Calculated properties

formula & symmetry & case & experiment & theory & remark & calculated smallest direct gap [eV] \\
\hline
CdZn3S4 (cadmium zinc sulfide) & P-43m & - & Cd0.25Zn0.75S (alloy, P63mc): band gap = 3.2 eV (film, optical absorption) & HSE06@PBE & - & 2.926 \\
Cd2Zn2S3Se & P3m1 & +1.5% biaxial strain in the (0001) plane & - & PBE0@PBE & - & 2.959 \\
Cd2SeTe & P-4m2 & - & - & DFT-r2SCAN & - & 0.916 \\
O4SiSn & Cmmm & (100) biaxial strain, ε = +0.8% & - & HSE06@PBE & - & 3.516 \\
MgZn3Te4 (magnesium zinc telluride) & Amm2 & (001) biaxial strain, ε = -0.75% & unstrained MgZn3Te4 (alloy, F-43m): band gap = 2.4 eV (UV-vis-NIR transmittance) & DFT-HSE06 & - & 2.161 \\
InGaP2 (indium gallium phosphide) & P3m1 & +1% uniaxial strain parallel to [11-20] & unstrained Ga0.5In0.5P (alloy, F-43m): band gap = 1.9 eV (298 K, direct, random alloy (disordered Ga/In)) & DFT-PBEsol & - & 0.578 \\
Ge2SeTe & Cm & - & - & DFT (LDA) & - & 0.364 \\
InS (indium(II) sulfide) & - & isolated sheet, uniaxial Δa/a0 = -2.4%, with a the shortest lattice vector & - & DFT-r2SCAN & - & 2.607 \\
N8Si3Zr3 & P-6 & +1.6% biaxial (0001) strain at constant perpendicular cell length & - & HSE06@PBE & - & 3.338 \\
GeHf2O8Si & I-4m2 & - & - & DFT-r2SCAN & - & 5.688 \\
CsSbP2O8 & P-3 & +0.8% uniaxial strain along [0001] & - & DFT (LDA) & - & 3.275 \\
Ga2O3 (gallia) & R-3 & at the lattice parameters of Al2O3 & unstrained Ga2O3 (β, C2/m): smallest direct gap = 4.9 eV (ARPES) & HSE06@PBE & - & 5.939 \\
willemite-II trisilicon tetranitride & - & external pressure of 4 GPa & Si3N4 (Fd-3m) at ambient pressure: band gap = 5.05 eV & PBEsol0 & - & 6.421 \\
RbGeI3 (rubidium germanium triiodide) & Pm-3m & - & - & DFT-PBEsol & - & 0.228 \\
Mo4S4Se3Te & P3m1 & (0001) biaxial strain, ε = +1.5% & - & GFN1-xTB (tight binding) & doubtful: it relaxed to a cell whose proportions differ from the given one's by over 8% & 0.265 \\
Li7NbO6 (lithium niobium oxide) & R3 & - & - & DFT-PBE & - & 4.017 \\
KAuS5 (potassium gold sulfide) & Ibam & - & - & DFT (LDA) & doubtful: it relaxed to a cell whose proportions differ from the given one's by over 8% & 1.453 \\
Ge3S3Sb2Te3 & Cm & (100) biaxial strain, ε = -0.75% & - & DFT (LDA) & - & 0.532 \\
Ga2Ge2O5 & P-3m1 & external pressure of 0.5 GPa & - & HSE06@PBE & - & 1.860 \\
HfS2 (hafnium disulphide) & P63mc & - & - & optB88-vdW & - & 1.797 \\
α-PbO2-type stannic oxide & - & - & SnO2 (Pbcn): band gap = 3.74 eV (film, optical transmission) & DFT-PBE & doubtful & 1.113 \\
Ge2S2SeSn2Te & Pm & +1.6% uniaxial strain parallel to [001] & - & PBE0@PBE & - & 1.583 \\
SiS2 (silicon(IV) sulfide) & P6222 & - & - & HSE06@PBE & - & 3.020 \\
zinc-blende indium(III) phosphide & - & - & band gap = 1.34 eV (zincblende, 300 K, direct) & DFT-PBE & - & 0.465 \\
NaSnN & P63mc & - & - & HSE06@PBE & - & 2.208 \\
AuHO & Aem2 & -2.4% biaxial (100) strain at constant perpendicular cell length & - & optB86b-vdW & - & 0.306 \\
wurtzite ZnSe & P63mc & - & band gap = 2.79 eV (hexagonal) & RPBE & - & 1.219 \\
AlInN2 (aluminum indium nitride) & R-3m & - & Al0.5In0.5N (alloy, wurtzite, P63mc): optical gap = 2.56 eV (film, sputtered on sapphire, degenerate n-type 10^20-10^21 cm-3, Burstein-Moss shifted) & GW (G₀W₀@PBEsol) & - & 3.507 \\
Pb2ZrTiO6 (lead zirconate titanate 50/50) & P4/mmm & - & - & PBE0 & - & 3.583 \\
BaPbZr2O6 (barium lead zirconium oxide) & P4/mmm & - & - & HSE06@PBE & - & 4.867 \\
Li5AgCl6 (lithium silver chloride) & C2/m & - & - & PBE+D3 & - & 3.780 \\
GaSe (gallium(II) selenide) & - & isolated sheet & - & HSE06@PBE & - & 2.885 \\